DFT results

HSE06@PBE run on GaAl4P5 (I-4) finished: calculated band gap = 2.36 eV
SevenNet-0 (machine-learned potential) run on orthorhombic Cu₂NiSn (Amm2) finished: lowest optical phonon at the zone centre (negative if imaginary) = 64.80 cm⁻¹
SevenNet-0 (machine-learned potential) run on monoclinic Li₅SbO₅ (C2/m) finished: formation energy = -1.91 eV per atom
rev-vdW-DF2 run on trigonal ScGe₂SbTe₅ (P3m1), biaxial ε_∥ = -1.5%, (0001) plane finished: calculated smallest direct gap = 0.437 eV
DFT-PBEsol run on monoclinic TaCrP₈ (C2), biaxial ε_∥ = +2%, (001) plane finished: longest distance from P to its first shell of neighbours = 2.505 Å, strain normal to the (001) plane = -0.688 %
DFT-PBEsol run on NbSSe, sheet, +3% biaxial strain in its plane (remark: doubtful) finished: work function = 5.81 eV
DFT-PBE run on Ca3Ag3AsP2 (P-6) (remark: doubtful: it includes the strain energy of another functional's geometry) finished: formation energy = -0.77 eV per atom
DFT-PBEsol run on rhombohedral BaGa₂SnO₆ (R32) finished: density = 6.909 g/cm³, mean distance to the nearest neighbour = 2.022 Å, lattice constant a = 5.474 Å, lattice constant c = 13.65 Å, mean distance from the Ga site to its 6 nearest neighbours = 2.015 Å
PBE+U run on tetragonal GdNi₉Sn₄ (I4/mcm) finished: volume = 15.2 Å³ per atom
DFT-PBEsol run on trigonal PbZn₂N₂ (P-3m1) finished: shear modulus (Hill average) = 50.67 GPa, Young's modulus (Hill average) = 133.6 GPa, elastic constant C11 = 203.1 GPa, elastic constant C12 = 79.41 GPa, elastic constant C13 = 89.23 GPa, elastic constant C33 = 178.1 GPa
DFT (LDA) run on CaNi4O8 (R-3m), -3.6% biaxial strain in the (0001) plane (remark: doubtful) finished: density of states within about 0.4 eV of the Fermi level = 0.533 states/eV per atom, spin polarisation near the Fermi level = 41.06 %
LAK run on cubic TiFe (Pm-3m), under 8 GPa pressure finished: volume = 12.9 Å³ per atom; vs observed: TiFe (Pm-3m) at ambient pressure: volume 13.18 Å³/atom (diffraction)
PBEsol+D3 run on trigonal PbSiCl₆ (P312), +2.25% [11-20]/[0001] shear strain (remark: doubtful) finished: electron effective mass = 1.60 electron masses
DFT-PBE run on monoclinic Nb₃Cr₂N₅ (C2/m), ε_biax = +3.6% in the (100) plane, all other strains zero finished: density of states within about 0.2 eV of the Fermi level = 0.534 states/eV per atom, spin polarisation near the Fermi level = 23.07 %, largest spin moment on one atom = 2.357 μB, energy relative to the unstrained cell = 47.67 meV/atom, mean in-plane stress, positive in tension = 18.73 GPa
DFT-r2SCAN run on HfSe₂, sheet, uniaxial strain ε_yy = +2.4%, y in-plane and ⊥ shortest lattice vector finished: ionization energy = 5.95 eV
DFT (LDA) run on monoclinic Mn₄GaAlB₄ (C2/m), biaxial ε_∥ = +1%, (010) plane finished: density of states within about 0.2 eV of the Fermi level = 0.699 states/eV per atom, spin polarisation near the Fermi level = 15.24 %, largest spin moment on one atom = 0.321 μB
HSE06@PBE run on monoclinic GaB₂Sb₃ (Cc) finished: calculated band gap = 0.87 eV
MACE-MPA-0+D3(BJ) (machine-learned potential) run on tetragonal ordered Hf₀.₂₅Zr₀.₇₅O₂ (P-4m2), biaxial ε_∥ = -1.5%, (001) plane finished: energy relative to the unstrained cell = 8.853 meV/atom, mean in-plane stress, positive in tension = -8.442 GPa
HSE03 run on Mg2ZnO3 (P-3m1), +3% biaxial strain in the (0001) plane finished: calculated smallest direct gap = 4.460 eV
DFT-PBEsol run on rock-salt PaN finished: volume = 14.8 Å³ per atom
DFT-PBEsol run on Ti3W3Ru7 (R3m), -2.4% biaxial strain in the (0001) plane finished: calculated band gap = 0.00 eV
DFT (LDA) run on ScSbTe3 (C2/m) (remark: doubtful: it includes the strain energy of another functional's geometry) finished: formation energy = -0.62 eV per atom
AM05 run on monoclinic Co₃Cu₂ (C2/m) finished: volume = 10.7 Å³ per atom
DFT-PBEsol run on SrAgSF (P4/nmm), -3.6% uniaxial strain along [001], other dimensions held (remark: doubtful) finished: static dielectric constant = 15.3